[PBE] HfSn3S8 (space group R-3m, rhombohedral), under uniaxial strain of -0.5% in the [1-100] direction: mean atomic volume = 24 Å3/atom
[r²SCAN] Cs3CuF5 (space group P4/mbm, tetragonal): calculated band gap = 2.4 eV
[LDA] NiFe (space group Pm-3m, cubic): magnetization M = 1.6 Bohr magnetons per atom; vs measured: Fe0.5Ni0.5 (alloy, Fm-3m): saturation moment per atom = 1.65 μB (magnetisation)
[vdW-DF-cx] In2AuAlSb4 (space group P-4m2): mean atomic volume = 33 Å3/atom
[LDA] GaAl4As5 (space group Imm2): distance from Al to its farthest first-shell neighbor = 2.444 Å
[PBEsol] Zr5CrN6 (space group Pmmm, orthorhombic): D_calc = 7.223 g/cm^3, mean nearest-neighbour distance = 2.218 Å, lattice parameter along the a axis = 3.174 Å, b lattice parameter = 4.521 Å, lattice parameter c = 9.487 Å, average of the 6 shortest interatomic distances from the Cr site = 2.191 Å
[LDA] MgMnAs2 (space group R3m, rhombohedral), fixed MgIrAs2 cell: magnetization M = 0.6 Bohr magnetons per atom
[PBEsol] In3AlP4 (space group Pmm2): polycrystalline shear wave velocity = 2.865 km s⁻¹, Θ_D (elastic) = 329.8 K
[MACE-MPA-0 (machine-learned potential)] WVGe2Si2 (space group P4mm, tetragonal): Hill shear modulus = 123.4 GPa, Hill-averaged Young's modulus = 297.6 GPa, C11 = 309.5 GPa, C12 = 116.6 GPa, C13 = 80.32 GPa, C33 = 342.0 GPa
[PBE] HfVN2 (space group P4/mmm, tetragonal) (remark: doubtful): magnetization M = 0.4 Bohr magnetons per atom
[PBEsol] K2AgCl3 (space group P-3m1): total (electronic + ionic) dielectric constant = 7
[MACE-MPA-0+D3(BJ) (machine-learned potential)] MgSnN2 (space group P3m1, trigonal), under biaxial strain of -2% in the (0001) plane: mean atomic volume = 14 Å3/atom
[rev-vdW-DF2] WBiI (space group P-6m2, hexagonal): DOS at the Fermi level = 0.975 states/eV per atom
[MACE-MPA-0 (machine-learned potential)] Ru2Rh3CoAl6 (space group Pmmm, orthorhombic), under uniaxial strain of -1% in the [001] direction: strain energy per atom = 1.273 meV/atom, axial stress under uniaxial loading (tensile positive) = -3.078 GPa
[PBE] BaSrTi2O6 (space group P4/mmm, tetragonal), under uniaxial strain of +1% in the [001] direction: mean atomic volume = 13 Å3/atom
[PBEsol] B2 CoSi: D(E) averaged from about 0.2 eV below to about 0.2 eV above E_F = 0.894 states/eV per atom, Fermi velocity averaged over the Fermi surface = 2.425 10⁵ m/s, spin polarization near the Fermi level = -53.35 %, maximum local spin moment = 0.473 Bohr magnetons
[PBE] InGaZnO4 (space group R3m, rhombohedral): conduction-band effective mass = 0.18 m₀; vs measured: InGaZnO4 (R-3m): electron mass = 0.2 m_e (Seebeck coefficient against carrier density)
[PBE+D3(BJ)] KAlNCl (space group R3m, rhombohedral): formation energy = -0.1 eV per atom
[PBEsol] La2YLuO6 (space group P3m1), -2.25% biaxial strain in the (0001) plane: strain energy per atom = 13.14 meV/atom, avg. in-plane stress (+ = tension) = -6.599 GPa
[LDA] SrMnSO2 (space group P4/mmm): mean atomic volume = 13 Å3/atom
[PBE] Sc2GeHfO7 (space group Cm), +2% biaxial strain in the (001) plane: conduction-band effective mass = 1.69 m₀
[non-SCC DFTB (tight binding)] diamond (C), under biaxial strain of +0.5% in the (111) plane: mean atomic volume = 6 Å3/atom; vs measured: unstrained C (Fd-3m): volume = 5.67 Å³/atom (diffraction)
[PBEsol] GaSbSeTe2 (space group Imm2, orthorhombic): D(E) averaged from about 0.2 eV below to about 0.2 eV above E_F = 0.348 states/eV per atom
[MACE-MPA-0 (machine-learned potential)] Ag2NiSn (space group Pm, monoclinic) (remark: without LO-TO splitting): ω_max(Γ) = 170 1/cm
[SevenNet-0 (machine-learned potential)] PtNiAl3 (space group P3m1, trigonal): C44 = 31.44 GPa, Poisson's ratio (Voigt–Reuss–Hill average) = 0.373, v_L (polycrystal) = 5.048 km s⁻¹, polycrystalline shear wave velocity = 2.273 km s⁻¹, Θ_D (elastic) = 308.7 K
[PBE] Pt2Si (space group P6_3/mmc, hexagonal), at 12 GPa: D(E) averaged from about 0.2 eV below to about 0.2 eV above E_F = 0.477 states/eV per atom
[optB88-vdW] SrGa2H2 (space group P-3m1, trigonal) (remark: doubtful: it includes the strain energy of another functional's geometry): formation energy = -0.5 eV per atom
[LDA+U] CoNiBr4, free-standing 2D crystal, ε_biax = +0.75% in plane: magnetization M = 0.8 Bohr magnetons per atom
[HSE03] hexagonal LaCl3 (space group P6_3/m, hexagonal): calculated band gap = 5.5 eV; vs measured: optical gap = 6.53 eV (10 K, luminescence excitation spectrum)
[r²SCAN] Hf3TaSe8, sheet: D(E) averaged from about 0.2 eV below to about 0.2 eV above E_F = 0.370 states/eV per atom
[MACE-MPA-0 (machine-learned potential)] HfCoPdSi2 (space group I-4m2) (remark: without LO-TO splitting): ω_max(Γ) = 492 1/cm
[WC] Ti3AlN4 (space group C2/m, monoclinic): D(E) averaged from about 0.2 eV below to about 0.2 eV above E_F = 0.394 states/eV per atom